Relaxed structures from a DFT study of interstitial Si in LaAlO3 (R-3c)

They can include metastable forms and reference structures, such as a clean host or a free molecule. Learned potentials proposed many of the starting structures, and made any amorphous part.

A periodic cell (Al40La40O120Si), relaxed in r2SCAN:
201
Lattice="-2.6844 -4.6495 13.1107 8.0532 7.7492 8.7405 -13.4219 1.5498 4.3702" pbc="T T T"
O 1.447 2.443 3.249
O -2.877 -0.05 3.342
O -1.292 2.197 3.298
La -0.483 -0.274 3.656
Al -7.996 1.505 4.348
Al -2.744 1.602 4.397
O -9.446 0.91 5.45
O 2.807 3.14 5.415
O -2.592 3.158 5.42
O -6.794 0.687 5.518
O 1.246 0.927 5.5
O -4.138 0.957 5.475
La -5.362 3.125 5.472
La -0.008 3.09 5.456
O -1.484 0.728 5.608
Al 2.681 4.65 6.549
Al -5.378 0.013 6.56
Al 0.009 0.011 6.645
Si -12.047 2.322 6.597
Al -2.68 4.651 6.565
O -6.623 -0.934 7.645
O -9.307 -0.704 7.597
O -3.937 -0.684 7.597
La -8.062 1.561 7.639
O 1.421 3.726 7.639
O -9.28 3.751 7.649
O 4.103 3.942 7.588
O -6.601 3.968 7.614
O -1.255 3.956 7.596
La 5.366 6.198 7.642
O -1.25 -0.918 7.688
O -5.499 1.514 7.716
O -0.121 1.524 7.731
La -2.693 1.558 7.672
O -3.939 3.728 7.659
O 2.559 6.162 7.691
O -10.815 1.478 7.759
Al -8.056 -1.546 8.744
Al -0.007 3.111 8.741
Al -2.687 -1.543 8.754
Al -10.707 3.123 8.795
Al -5.369 3.106 8.752
O -4.122 -2.16 9.836
La -10.754 -0.006 9.842
La -5.376 0.008 9.838
O -2.567 0.045 9.793
La 0 0.02 9.844
O -7.938 0.051 9.77
O -6.8 2.494 9.847
O -1.439 2.501 9.842
La 2.663 4.647 9.818
La -8.042 4.668 9.846
O -5.246 4.696 9.795
La -2.689 4.668 9.847
O 0.111 4.697 9.776
O 1.254 7.128 9.827
O 6.599 7.101 9.844
O -1.452 -2.429 9.862
O -13.303 -0.061 9.91
O -4.123 2.244 9.887
O -9.481 2.257 9.9
O 1.263 2.269 9.875
O -1.43 6.901 9.889
O 3.918 6.89 9.868
Al -5.371 -3.098 10.926
Al -8.053 1.554 10.927
Al -2.695 1.566 10.931
Al 2.68 1.571 10.926
Al -5.363 6.209 10.939
Al -0.005 6.205 10.92
Al 5.297 6.152 10.883
O -3.948 -3.823 11.94
O -0.118 -1.479 11.937
La -8.045 -1.55 12.02
La -2.676 -1.546 12.015
O -9.303 0.619 12.018
O -3.943 0.627 12.018
O 1.415 0.673 11.994
O -11.973 0.888 11.992
O -6.621 0.852 11.958
O -1.269 0.914 11.974
La -10.732 3.111 12.031
La -5.368 3.107 12.02
La 0 3.13 12.01
O -6.63 5.276 12.016
O -1.269 5.28 12.01
O 4.064 5.263 11.983
O -3.947 5.523 11.99
O 1.409 5.492 11.968
La 2.678 7.732 12.009
La -2.684 7.767 12.031
O -10.854 -1.584 12.054
O -5.477 -1.596 12.091
O -8.166 3.059 12.088
O -2.827 3.082 12.072
O 2.568 3.064 12.082
O -5.486 7.72 12.074
O -0.096 7.699 12.066
Al -10.737 0.001 13.1
Al -5.37 0.008 13.111
Al -0.009 0.108 13.085
Al 2.673 4.65 13.104
Al -8.062 4.653 13.11
Al -2.693 4.659 13.117
O -7.929 -3.055 14.137
O -2.675 -2.984 14.057
O -5.271 1.609 14.135
O 0.103 1.646 14.126
O -7.979 6.238 14.113
O 2.805 6.246 14.145
La -5.349 -3.101 14.215
O -12.175 -0.628 14.162
O -6.804 -0.606 14.207
O -1.401 -0.596 14.193
O -10.615 1.584 14.166
La -8.04 1.566 14.196
La -2.693 1.568 14.199
La 2.688 1.565 14.203
O 3.957 3.82 14.245
O -9.483 4.024 14.213
O -4.114 4.033 14.22
O 1.266 4.045 14.22
La -5.387 6.2 14.216
O -2.559 6.226 14.164
La -0.002 6.2 14.204
O -4.119 8.374 14.23
O -9.489 -0.859 14.257
O -4.123 -0.803 14.276
O -6.801 3.816 14.265
O -1.43 3.812 14.252
La 5.298 6.14 14.271
Al -13.434 -1.554 15.206
Al -8.045 -1.556 15.293
Al -2.713 -1.516 15.29
Al -5.369 3.094 15.3
Al -0.002 3.111 15.293
Al -2.658 7.702 15.29
O -11.938 -2.272 16.243
O -6.629 -2.229 16.336
La -10.666 0.067 16.323
O -9.326 2.387 16.349
O -3.937 2.38 16.336
O 1.427 2.392 16.33
O -6.717 6.863 16.327
O -14.664 -2.461 16.364
O -9.285 -2.498 16.38
O -8.174 -0.039 16.449
La -5.362 0.005 16.39
O -2.785 -0.04 16.44
La 0.015 0.008 16.376
O -6.635 2.161 16.374
O -1.254 2.173 16.377
La -8.057 4.642 16.392
La -2.679 4.628 16.393
La 2.67 4.643 16.398
O 5.242 4.622 16.429
O -3.961 6.795 16.405
O -5.469 4.555 16.473
O -0.109 4.608 16.452
Al -2.673 1.54 17.479
Al -8.042 1.556 17.491
Al 2.69 1.556 17.484
Al -5.36 6.098 17.508
La -12.951 -1.268 18.185
O -10.55 -1.493 18.513
O -7.938 3.143 18.512
O -2.547 3.122 18.521
O 2.79 3.151 18.499
O -6.779 0.716 18.63
O -1.421 0.685 18.611
O -12.074 0.89 18.639
O -9.435 0.943 18.612
O -4.099 0.922 18.583
O 1.261 0.933 18.58
La -5.369 3.074 18.585
La 0.001 3.1 18.575
O -4.101 5.293 18.623
O 1.25 5.356 18.636
O -6.784 5.533 18.602
O -1.429 5.579 18.574
Al -10.669 0.052 19.712
Al -8.05 4.636 19.67
Al -2.675 4.639 19.663
O 1.428 3.714 20.746
O -6.632 3.934 20.718
O -1.247 3.963 20.706
La -5.372 6.184 20.747
O -5.478 1.51 20.819
La -2.679 1.541 20.751
La -8.032 1.561 20.777
O -9.31 3.73 20.75
O -3.931 3.71 20.756
O -10.813 1.519 20.853
Al 0 3.102 21.843
Al 5.35 3.099 21.828
Al -5.363 3.096 21.855
La -8.061 4.647 22.943
La -2.676 4.648 22.924
O -5.253 4.681 22.866
O -9.471 2.269 23.008
O -6.79 2.479 22.958

A periodic cell (Al40La40O120Si, charge +1, atomic moments summing to 0.7 μB), relaxed in r2SCAN:
201
Lattice="-2.6844 -4.6495 13.1107 8.0532 7.7492 8.7405 -13.4219 1.5498 4.3702" pbc="T T T"
O 1.381 2.327 3.233
O -2.833 -0.056 3.324
O -1.305 2.206 3.299
La -0.39 -0.217 3.579
Al -7.98 1.485 4.33
Al -2.733 1.575 4.39
O -9.457 0.915 5.442
O -2.58 3.118 5.444
O 2.809 3.127 5.387
O -6.788 0.655 5.492
O -4.127 0.916 5.463
O 1.254 0.925 5.515
La -5.346 3.109 5.46
La -0.014 3.088 5.468
O -1.468 0.676 5.554
Si -11.957 2.358 6.455
Al 2.681 4.64 6.536
Al -5.377 -0.004 6.555
Al 0 -0.002 6.618
Al -2.677 4.64 6.557
O -6.63 -0.933 7.64
O -9.315 -0.672 7.609
O -3.943 -0.682 7.612
La -8.043 1.557 7.624
O -9.307 3.736 7.604
O 1.417 3.715 7.617
O 4.099 3.942 7.59
O -6.612 3.963 7.628
O -1.258 3.964 7.609
La 5.359 6.174 7.637
O -1.26 -0.936 7.662
O -10.955 1.479 7.729
O -5.508 1.519 7.681
La -2.694 1.548 7.663
O -0.15 1.52 7.701
O -3.946 3.733 7.651
O 2.557 6.157 7.675
Al -2.687 -1.557 8.746
Al -5.366 3.094 8.743
Al -0.006 3.098 8.732
Al -10.72 3.104 8.778
O -1.446 -2.458 9.839
O -4.114 -2.176 9.835
La -10.75 -0.025 9.839
O -7.921 0.019 9.784
La -5.375 -0.005 9.83
O -2.544 0.014 9.807
La 0.006 0.012 9.825
O -9.474 2.215 9.834
O 1.275 2.243 9.837
O -6.792 2.467 9.835
O -1.426 2.48 9.842
La 2.669 4.632 9.813
La -8.033 4.654 9.839
O -5.244 4.671 9.803
La -2.687 4.654 9.836
O 0.129 4.673 9.782
O 1.255 7.115 9.815
O 6.578 7.076 9.806
O -13.307 -0.04 9.856
O -4.11 2.215 9.857
O -1.43 6.879 9.874
O 3.914 6.863 9.866
Al -8.052 1.539 10.909
Al -2.69 1.552 10.922
Al 2.683 1.564 10.911
Al 5.311 6.146 10.886
Al -5.357 6.195 10.932
Al 0.001 6.192 10.91
O -0.112 -1.47 11.897
O -3.928 -3.782 11.973
O -10.854 -1.583 12.024
La -8.043 -1.56 12.002
La -2.662 -1.548 12
O -9.316 0.622 11.996
O -3.946 0.613 12.002
O 1.407 0.685 11.976
O -11.99 0.876 11.987
O -6.631 0.859 11.981
O -1.28 0.907 11.988
La -10.734 3.093 12.019
O -8.185 3.061 12.043
La -5.366 3.093 12.01
La 0.003 3.121 12.001
O 2.568 3.071 12.046
O -6.632 5.278 12.015
O -1.266 5.274 12.006
O 4.08 5.269 12
O -3.945 5.516 11.982
O 1.415 5.5 11.974
O -0.102 7.687 12.05
La 2.688 7.717 12.004
La -2.667 7.759 12
O -5.5 -1.593 12.058
O -2.834 3.074 12.056
O -5.453 7.713 12.078
Al -10.737 -0.012 13.081
Al -5.361 -0.012 13.1
Al -0.004 0.108 13.073
Al -8.062 4.633 13.098
Al 2.676 4.637 13.098
Al -2.696 4.655 13.103
O -7.91 -3.078 14.139
O -12.167 -0.648 14.139
O 0.093 1.627 14.134
O -7.966 6.201 14.14
O -2.586 6.251 14.138
La -5.374 -3.116 14.202
O -2.617 -3.114 14.203
O -9.47 -0.876 14.224
O -4.088 -0.88 14.218
O -1.378 -0.656 14.183
O -6.779 -0.633 14.21
O -10.606 1.56 14.165
La -8.026 1.55 14.174
O -5.231 1.568 14.15
La -2.681 1.56 14.188
La 2.693 1.556 14.189
O -6.788 3.776 14.226
O -1.436 3.811 14.241
O 3.955 3.789 14.227
O -9.471 3.998 14.2
O -4.111 4.021 14.215
O 1.265 4.021 14.204
La -5.392 6.171 14.21
La 0 6.186 14.194
O 2.808 6.215 14.163
La 5.288 6.13 14.27
O -4.179 8.469 14.346
Al -13.427 -1.566 15.185
Al -8.037 -1.572 15.283
Al -2.715 -1.527 15.296
Al -5.367 3.076 15.291
Al -0.004 3.105 15.285
Al -2.662 7.692 15.295
O -11.915 -2.284 16.213
O -6.632 -2.24 16.349
La -10.632 0.072 16.283
O -3.939 2.384 16.344
O 1.425 2.391 16.336
O -6.693 6.927 16.339
O -14.653 -2.457 16.383
O -9.275 -2.516 16.363
O -8.174 -0.044 16.425
La -5.364 -0.013 16.381
O -2.774 -0.045 16.411
La 0.021 -0.004 16.368
O -6.637 2.15 16.357
O -1.256 2.172 16.371
O -9.329 2.384 16.354
La -8.059 4.632 16.385
O -5.501 4.562 16.444
La -2.684 4.611 16.391
O -0.122 4.617 16.421
La 2.663 4.632 16.396
O 5.224 4.617 16.412
O -3.953 6.764 16.39
Al -8.032 1.547 17.483
Al -2.67 1.53 17.471
Al 2.695 1.545 17.482
Al -5.367 6.107 17.492
Al -0.002 6.194 17.474
La -12.852 -1.233 18.113
O -10.507 -1.509 18.506
O -7.914 3.127 18.512
O -2.548 3.107 18.526
O 2.817 3.128 18.518
O -6.76 0.685 18.593
O -1.416 0.667 18.591
O -12.043 0.905 18.618
O -9.411 0.93 18.615
O -4.09 0.891 18.565
O 1.266 0.918 18.572
La -5.363 3.063 18.573
La 0.001 3.087 18.564
O -4.112 5.285 18.61
O 1.254 5.318 18.608
O -6.791 5.545 18.592
O -1.431 5.564 18.554
Al -10.653 0.05 19.708
Al -8.05 4.626 19.659
Al -2.675 4.63 19.652
Al 2.687 4.641 19.662
La -2.678 1.532 20.745
O -9.308 3.716 20.744
O 1.442 3.699 20.748
O -6.631 3.946 20.717
O -1.241 3.965 20.701
La -5.369 6.176 20.735
O -10.822 1.511 20.847
La -8.025 1.548 20.768
O -5.484 1.517 20.787
O -3.928 3.709 20.751
Al -5.361 3.087 21.84
Al 0.002 3.087 21.834
Al 5.334 3.077 21.81
O -6.787 2.461 22.942
La -8.056 4.634 22.925
La -2.669 4.638 22.906
O -5.253 4.66 22.869
O -9.464 2.251 23.004

A periodic cell (Al40La40O120Si, charge +3, atomic moments summing to 0.7 μB), relaxed in r2SCAN:
201
Lattice="-2.6844 -4.6495 13.1107 8.0532 7.7492 8.7405 -13.4219 1.5498 4.3702" pbc="T T T"
O -2.816 0.053 3.189
La -0.065 0.013 3.252
O -1.334 2.283 3.28
O 1.339 2.495 3.323
Al -8.045 1.543 4.31
Al -2.693 1.549 4.36
O -1.372 0.62 5.377
O -4.061 0.806 5.413
O 1.317 0.788 5.387
O -6.775 0.638 5.47
O -9.533 1.019 5.48
O -2.574 3.043 5.54
La -5.315 3.09 5.475
La -0.038 3.116 5.462
O 2.875 3.063 5.467
O -8.158 2.976 5.626
Al -5.279 -0.054 6.513
Al 0.008 -0.01 6.529
Al 2.678 4.644 6.545
Si -9.318 2.218 6.673
O -10.791 1.714 7.407
O -9.462 3.717 7.48
O -1.283 -0.841 7.641
La -2.664 1.547 7.644
O -5.285 1.586 7.595
O -0.124 1.593 7.551
O 1.373 3.797 7.599
O -3.992 3.868 7.649
La 5.337 6.192 7.642
O -6.584 -0.916 7.694
O -3.936 -0.662 7.667
O -9.322 -0.602 7.697
O -6.713 3.947 7.724
O -1.309 4.02 7.701
O 4.046 4.01 7.707
La -7.499 1.22 8.101
Al -2.664 -1.57 8.7
Al 0.01 3.107 8.717
Al -10.789 3.136 8.78
Al -5.278 3.155 8.773
O -1.398 -2.482 9.739
O -9.391 2.168 9.739
O 1.328 2.195 9.736
O -4.073 -2.26 9.821
La -0.003 0.022 9.789
O -4.002 2.22 9.782
O -1.347 2.385 9.822
La 2.68 4.647 9.825
La -2.654 4.662 9.831
O -1.383 6.849 9.778
O 3.96 6.82 9.783
O 6.639 7.038 9.808
O -13.282 -0.06 9.893
La -5.219 -0.057 9.921
La -10.72 -0.022 9.862
O -2.565 -0.043 9.887
O -6.643 2.387 9.947
La -8.018 4.647 9.874
O -5.205 4.63 9.891
O 0.155 4.624 9.866
O 1.281 7.07 9.855
O -7.86 -0.112 9.991
Al -2.659 1.589 10.924
Al 2.677 1.565 10.918
Al -5.375 6.204 10.916
Al -0.006 6.211 10.926
Al 5.355 6.196 10.911
Al -8.055 1.552 11.027
O -10.887 -1.502 11.944
O -5.504 -1.499 11.946
O -0.205 -1.473 11.905
O -5.543 7.791 11.934
La -2.79 -1.509 11.951
O -9.358 0.702 12.031
O -4.004 0.725 12.007
O 1.35 0.731 11.973
O -12.02 0.944 12.045
La -10.745 3.11 12.033
O -8.223 3.145 11.972
La -5.347 3.112 12.044
La -0.002 3.133 11.998
O 2.521 3.146 11.957
O -2.825 3.16 11.967
O -6.694 5.353 11.991
O -1.309 5.362 11.993
O 4.069 5.358 12.015
La -2.731 7.747 11.966
La 2.702 7.739 12.005
O -0.191 7.793 12.011
O -4.016 -3.728 12.053
La -8.053 -1.566 12.051
O -6.685 0.939 12.142
O -1.323 0.956 12.07
O -4.001 5.59 12.088
O 1.371 5.579 12.08
Al -10.745 0.006 13.099
Al -5.392 0.018 13.142
Al -0.009 0.086 13.068
Al -8.062 4.649 13.115
Al 2.691 4.645 13.1
Al -2.674 4.671 13.105
O -4.09 -0.903 14.136
O -6.733 3.742 14.131
O 3.99 3.71 14.127
O -1.366 3.762 14.14
O -4.106 8.376 14.129
La -5.393 -3.092 14.194
O -2.642 -3.119 14.231
O -9.465 -0.936 14.162
O -12.144 -0.676 14.165
O -6.762 -0.719 14.208
O -1.419 -0.691 14.163
O 0.131 1.53 14.244
La -8.052 1.565 14.228
La -2.698 1.586 14.196
La 2.675 1.568 14.186
O -9.42 3.939 14.224
O 1.314 3.945 14.214
O -4.04 3.966 14.219
O 2.835 6.143 14.245
O -7.908 6.161 14.249
La -5.406 6.189 14.185
O -2.492 6.209 14.226
La 0.041 6.161 14.211
La 5.39 6.175 14.187
O -7.937 -3.142 14.294
O -10.593 1.514 14.258
O -5.213 1.526 14.28
Al -13.431 -1.541 15.203
Al -8.067 -1.539 15.312
Al -2.755 -1.508 15.312
Al -5.37 3.122 15.301
Al -0.006 3.103 15.29
Al -2.734 7.687 15.273
O -14.775 -2.37 16.344
La -10.747 0.044 16.327
O -8.201 0.065 16.309
O -2.854 0.07 16.308
O -5.508 4.727 16.303
O -0.149 4.677 16.33
O 5.22 4.662 16.316
O -12.059 -2.141 16.405
La -5.394 0.022 16.388
La -0.05 0.048 16.379
O -6.693 2.291 16.387
O -1.327 2.264 16.367
O 1.358 2.437 16.441
La -8.058 4.647 16.383
La -2.691 4.631 16.393
La 2.697 4.607 16.39
O -3.969 6.973 16.41
O -6.666 7.141 16.433
O -9.37 -2.333 16.472
O -6.694 -2.164 16.464
O -9.395 2.464 16.473
O -4.008 2.498 16.468
Al -8.065 1.543 17.479
Al 2.669 1.527 17.479
Al -2.703 1.556 17.478
Al -0.003 6.103 17.511
Al -5.366 6.205 17.47
La -13.776 -1.278 18.224
O -6.748 0.621 18.499
O -1.375 0.622 18.484
O -12.131 0.661 18.464
O 1.288 5.214 18.527
O -4.062 5.271 18.495
O -9.441 0.746 18.561
O -4.064 0.824 18.568
O 1.303 0.843 18.592
O -7.933 3.023 18.643
O -2.534 3.049 18.633
O 2.831 3.041 18.62
La -5.379 3.102 18.567
La -0.01 3.067 18.586
O -6.753 5.469 18.552
O -1.394 5.481 18.567
Al -5.367 0.012 19.667
Al -10.735 0.051 19.655
Al -8.062 4.628 19.651
Al -2.689 4.642 19.658
Al 2.659 4.614 19.661
O -10.939 1.531 20.722
O -5.508 1.604 20.691
O -0.172 1.585 20.707
O -9.387 3.778 20.734
La -5.376 6.19 20.723
La -8.034 1.556 20.762
La -2.694 1.555 20.758
O -3.993 3.819 20.75
O 1.369 3.802 20.781
O -6.691 4.003 20.804
O -1.313 4.025 20.822
Al -5.371 3.107 21.834
Al 5.301 3.07 21.819
Al -0.02 3.097 21.862
O -9.433 2.158 22.856
O -6.745 2.403 22.947
La -8.074 4.641 22.915
La -2.697 4.647 22.911
O -5.232 4.616 22.976

A periodic cell (Al16La16O48Si, charge +2), relaxed in r2SCAN with forces of up to 0.21 eV/Å left:
81
Lattice="-5.3688 3.0997 8.7405 -5.3688 -3.0997 -8.7405 0 -6.1993 8.7405" pbc="T T T"
La -5.361 -3.203 -5.497
O -5.214 -4.673 -3.274
O -6.703 -2.46 -3.332
O -3.991 -2.313 -3.2
Al -5.366 -3.178 -2.141
La -5.345 -6.21 -1.063
O -6.702 -4.012 -1.15
La -8.053 -1.564 -1.053
La -2.677 -1.566 -1.069
O -4.057 -3.867 -1.019
O -5.499 -1.631 -1.043
Al -10.727 0.004 0.016
Al -5.371 -0.049 0.048
Al -7.959 -4.633 0.051
Al -2.767 -4.62 0.061
O -6.694 -5.562 1.026
O -9.395 -0.904 1.048
O -4.017 -0.802 1.049
O -5.218 -7.794 1.132
O -4.051 -5.399 1.13
O -7.802 -3.099 1.135
La -5.344 -3.123 1.12
O -2.671 -3.084 1.143
O -6.723 -0.653 1.156
O -1.33 -0.749 1.156
Al -5.367 -6.218 2.155
Al -8.031 -1.564 2.213
Al -2.706 -1.555 2.22
O -6.71 -7.094 3.225
O -5.497 -4.653 3.226
O -9.394 -2.442 3.229
O -3.994 -6.926 3.325
La -8.041 -4.66 3.307
La -2.676 -4.668 3.31
O -4.022 -2.399 3.316
O -1.33 -2.286 3.338
O -8.21 -0.03 3.288
La -5.363 -0.013 3.303
O -2.806 -0.03 3.288
O -6.726 -2.252 3.423
Al -10.727 -3.123 4.422
Al -5.372 -3.102 4.355
Al -8.004 1.51 4.382
Al -2.731 1.494 4.369
La -5.426 -6.613 5.223
O -4.134 -4.164 5.444
O -6.687 0.651 5.38
O -7.977 -6.261 5.466
O -2.47 -6.236 5.485
O -6.574 -4.039 5.534
O -9.335 -3.924 5.459
La -2.7 -1.561 5.515
La -8.043 -1.539 5.512
O -4.024 0.793 5.502
O -1.368 -3.776 5.561
O -5.251 -1.608 5.583
Al -5.366 0.076 6.538
Al -8.068 -4.679 6.574
Al -2.616 -4.673 6.58
Si -5.309 -4.404 6.761
O -4.139 -5.57 7.431
O -6.572 -5.439 7.522
O -5.491 1.629 7.592
O -9.337 -5.476 7.659
O -8.05 -3.096 7.684
O -2.872 -3.102 7.682
O -6.816 -0.636 7.65
O -1.374 -5.335 7.771
O -3.949 -0.544 7.759
La -5.356 -2.376 8.196
O -5.251 -4.594 9.795
La -8.05 -4.637 9.878
La -2.699 -4.63 9.864
O -6.816 -2.304 10.018
La -5.398 0.124 9.967
O -3.948 -2.176 10.062
Al -5.368 -3.126 11.054
O -6.694 -4.02 11.982
O -4.031 -3.866 12.081
O -5.484 -1.61 12.159
La -5.334 -3.123 14.226

A periodic cell (Al40La40O120Si, charge +2), relaxed in r2SCAN:
201
Lattice="-2.6844 -4.6495 13.1107 8.0532 7.7492 8.7405 -13.4219 1.5498 4.3702" pbc="T T T"
La -5.362 0.008 3.272
O -2.839 -0.003 3.275
La -0.005 -0.014 3.287
O -1.285 2.208 3.268
O 1.391 2.437 3.311
Al -8.049 1.53 4.369
Al -2.672 1.547 4.378
O -1.391 0.631 5.437
O -6.719 0.666 5.374
La -5.359 3.109 5.447
O 2.858 3.11 5.45
La -2.684 -1.519 5.492
O -9.409 0.858 5.516
O -4.06 0.892 5.466
O 1.297 0.894 5.493
O -7.892 3.071 5.462
O -2.506 3.085 5.485
La 0.012 3.101 5.467
Al -5.365 0.101 6.509
Al 2.688 4.657 6.546
Al 0.004 0.002 6.556
Al -2.666 4.651 6.554
O -1.262 -0.898 7.624
O -6.815 -0.656 7.609
O -5.495 1.613 7.607
O -0.167 1.56 7.637
O -9.371 3.734 7.598
O 1.406 3.75 7.62
O -3.973 3.801 7.631
O -9.415 -0.689 7.7
O -3.928 -0.538 7.704
O -10.908 1.536 7.654
La -8.057 1.544 7.661
La -2.668 1.591 7.658
O -6.669 3.979 7.686
O -1.283 4.015 7.69
O 4.085 4.01 7.658
La 5.38 6.191 7.678
Al -10.742 3.094 8.737
Al -5.359 3.121 8.729
Al 0.014 3.102 8.735
Al -8.155 -1.501 8.786
Al -2.579 -1.51 8.774
O -1.344 -2.449 9.792
O -13.262 -0.012 9.838
La -10.76 0.013 9.842
O -2.462 0.031 9.827
La 0.03 -0.008 9.823
O -9.443 2.23 9.81
O -4.053 2.234 9.818
O 1.3 2.174 9.774
La -8.042 4.63 9.83
O 0.203 4.641 9.844
La 2.698 4.633 9.805
O -5.225 4.658 9.829
La -2.679 4.661 9.836
O -1.367 6.842 9.786
O 3.978 6.814 9.832
O -7.967 0.021 9.865
O -6.734 2.415 9.86
O -1.37 2.474 9.88
O 1.315 7.082 9.891
O 6.674 7.061 9.871
O -3.967 -2.149 10.033
La -5.381 0.171 9.967
Al -8.074 1.559 10.936
Al -2.653 1.552 10.932
Al -5.36 6.207 10.919
Al 0.004 6.185 10.935
Al 5.377 6.181 10.945
Al -5.37 -3.116 11.055
O 2.524 3.092 11.943
O -0.157 -1.58 12.017
O -10.896 -1.547 12.009
O -3.973 0.645 11.987
O 1.387 0.615 11.952
O -9.347 0.674 12.013
O -12.026 0.897 12.045
O -6.651 0.891 12.047
O -1.293 0.871 12.037
La -10.733 3.1 11.998
O -8.19 3.108 12.001
La -5.351 3.142 12.046
La -0.004 3.082 11.982
O -6.675 5.323 11.968
O -1.305 5.291 11.967
O -5.523 7.737 12.021
La -2.683 7.731 12.016
O -0.166 7.732 12.021
O -3.989 -3.798 12.083
O -5.52 -1.575 12.108
La -2.679 -1.557 12.052
La -8.062 -1.534 12.052
O -2.823 3.079 12.052
O 4.1 5.277 12.054
O -3.989 5.516 12.052
O 1.361 5.517 12.117
Al -10.731 -0.003 13.102
Al -5.357 -0.009 13.146
Al -0.047 -0.047 13.087
Al -8.044 4.647 13.094
Al -2.662 4.649 13.113
Al 2.69 4.648 13.062
Al -5.365 9.28 13.122
La 2.63 1.15 13.927
O -7.871 -3.112 14.218
La -5.35 -3.113 14.245
O -2.529 -3.121 14.218
O -9.438 -0.91 14.172
O -4.056 -0.885 14.207
O -12.106 -0.679 14.234
O -1.381 -0.701 14.227
O -6.755 -0.636 14.248
O -10.57 1.53 14.201
La -8.04 1.541 14.193
La -2.668 1.536 14.203
O 0.107 1.499 14.175
O -5.177 1.556 14.194
O 3.89 3.548 14.157
O -6.731 3.756 14.159
O -1.31 3.788 14.173
O -9.425 3.969 14.195
O -4.034 3.991 14.25
O -7.896 6.175 14.219
La -5.359 6.198 14.208
O -2.509 6.194 14.197
La 0.007 6.227 14.229
O -4.051 8.401 14.164
O 1.457 3.772 14.259
O 2.834 6.173 14.268
Al -10.726 3.093 15.227
Al -13.423 -1.569 15.294
Al -8.034 -1.557 15.294
Al -2.674 -1.563 15.308
Al -5.342 3.09 15.293
Al -0.021 3.068 15.285
Al -2.693 7.737 15.3
Si 2.743 3.353 15.481
O 1.501 2.335 16.224
O -14.737 -2.456 16.342
O -9.362 -2.439 16.338
La -10.721 -0.119 16.309
O -6.64 2.183 16.336
O -4.005 6.837 16.343
O -12.046 -2.238 16.424
O -6.652 -2.203 16.422
O -8.209 -0.013 16.375
La -5.337 -0.014 16.39
O -2.803 0.008 16.385
La -0.006 -0.045 16.385
O -1.229 2.216 16.397
O -9.329 2.414 16.386
O -3.943 2.444 16.415
La -8.026 4.619 16.352
O -5.533 4.631 16.39
La -2.688 4.663 16.398
O -0.058 4.661 16.406
O 5.204 4.668 16.397
O -6.666 7.086 16.425
La 2.696 5.396 16.923
Al -7.995 1.517 17.457
Al -2.658 1.547 17.489
Al 2.682 1.502 17.505
Al -5.382 6.192 17.479
O -12.101 0.631 18.515
O -6.73 0.626 18.523
O 2.823 3.147 18.547
O -4.103 5.288 18.547
La -13.424 -1.587 18.575
O -1.385 0.649 18.553
O -9.4 0.815 18.588
O -4.06 0.886 18.593
O 1.279 0.934 18.566
O -7.837 3.057 18.568
La -5.333 3.074 18.56
O -2.518 3.092 18.587
La -0.005 3.132 18.619
O -6.809 5.549 18.582
O -1.434 5.527 18.59
O 1.201 5.384 18.732
Al -10.734 -0.068 19.684
Al -7.99 4.63 19.655
Al -2.699 4.649 19.669
O -9.485 3.737 20.544
La -8.031 1.514 20.74
O -5.53 1.567 20.738
O -3.997 3.765 20.729
O -10.889 1.485 20.773
La -2.68 1.546 20.761
O -0.16 1.551 20.759
O 1.403 3.713 20.772
O -6.723 3.98 20.824
O -1.29 3.991 20.794
La -5.356 6.193 20.762
Al -5.372 3.094 21.855
Al 0.009 3.085 21.873
O -9.404 2.259 22.87
O -5.202 4.637 22.943
La -2.685 4.617 22.933
O -6.734 2.431 22.987
La -8.057 4.675 22.971

A periodic cell (Al16La16O48Si, charge +2), relaxed in r2SCAN:
81
Lattice="-5.3688 3.0997 8.7405 -5.3688 -3.0997 -8.7405 0 -6.1993 8.7405" pbc="T T T"
La -5.376 -3.096 -5.495
Al -5.387 -6.173 -4.318
O -5.46 -4.579 -3.39
O -4.063 -2.296 -3.313
O -6.752 -2.243 -3.137
Al -5.383 -3.106 -2.186
O -4.045 -4.01 -1.217
La -2.783 -1.472 -1.222
La -5.377 -6.187 -1.07
La -8.079 -1.527 -1.112
O -6.7 -3.847 -1.018
O -5.246 -1.592 -1.017
Al -5.353 -9.194 -0.033
Al -8.02 -4.656 -0.006
Al -2.754 -4.7 -0.033
O -2.939 -3.024 0.996
O -6.813 -0.775 0.998
O -1.516 -0.587 1.003
O -5.411 -7.708 1.053
O -4.049 -5.42 1.061
La -5.372 -3.085 1.097
O -6.697 -5.395 1.191
O -8.128 -3.197 1.247
O -9.505 -0.787 1.182
O -4.154 -0.672 1.284
Al -5.301 -6.227 2.171
Al -8.017 -1.518 2.191
Al -2.754 -1.497 2.234
O -1.261 -2.381 3.11
O -3.946 -7.037 3.172
La -2.68 -4.622 3.24
O -6.591 -2.347 3.186
O -9.231 -2.543 3.321
O -8.01 -0.056 3.317
La -5.377 0.009 3.3
O -6.61 -7.018 3.361
O -5.242 -4.703 3.366
O -3.927 -2.36 3.368
O -2.556 -0.055 3.374
La -7.671 -4.844 3.502
Al -5.311 -3.067 4.392
Al -2.675 1.502 4.39
O -1.413 -3.851 5.347
O -8.136 -6.176 5.449
O -2.761 -6.162 5.423
O -5.396 -1.509 5.402
O -4.042 0.759 5.405
La -5.296 -6.228 5.53
O -6.736 -3.833 5.456
La -8.046 -1.548 5.472
La -2.691 -1.535 5.475
O -6.734 0.832 5.466
O -9.468 -3.79 5.645
O -4.08 -3.816 5.602
Al -5.358 0.006 6.452
Al -8.05 -4.638 6.608
Al -2.676 -4.614 6.552
O -6.624 -5.496 7.527
O -1.244 -5.364 7.513
O -6.788 -0.841 7.494
O -5.301 1.664 7.497
La -5.39 -3.07 7.632
O -4.035 -0.783 7.626
O -3.939 -5.46 7.721
O -9.29 -5.43 7.747
O -7.94 -3.172 7.75
O -2.644 -3.102 7.719
Al -5.375 -6.186 8.756
La -6.01 0.381 9.318
O -5.455 -4.552 9.739
La -8.048 -4.643 9.831
La -2.685 -4.639 9.841
O -6.725 -2.178 9.923
O -3.964 -2.219 9.981
Si -4.272 -0.632 10.785
Al -5.37 -3.136 10.928
O -3.965 -3.994 11.922
O -6.654 -3.826 12.056
O -5.042 -1.577 12.073
Al -8.045 -4.643 13.082
La -5.36 -3.087 14.206
